Simulation summary

Formula & Symmetry & System & Method & Volume per atom [Å^3/atom] & expt. \\
\hline
ZrCuLa$_{2}$S$_{6}$ & #225 & - & SevenNet-0 (machine-learned potential) & 22.0 & - \\
In$_{3}$Sc$_{4}$N$_{7}$ & #166 & R-3m order with 43% unlike pairs & PET-OMAD-S (machine-learned potential) & 11.7 & - \\
SnIn & #194 & - & DFT-PBE & 29.9 & - \\
Co & #229 & - & DFT-PBE & 11.1 & Co (Fm-3m): volume 11.13 Å³/atom (291 K, diffraction) \\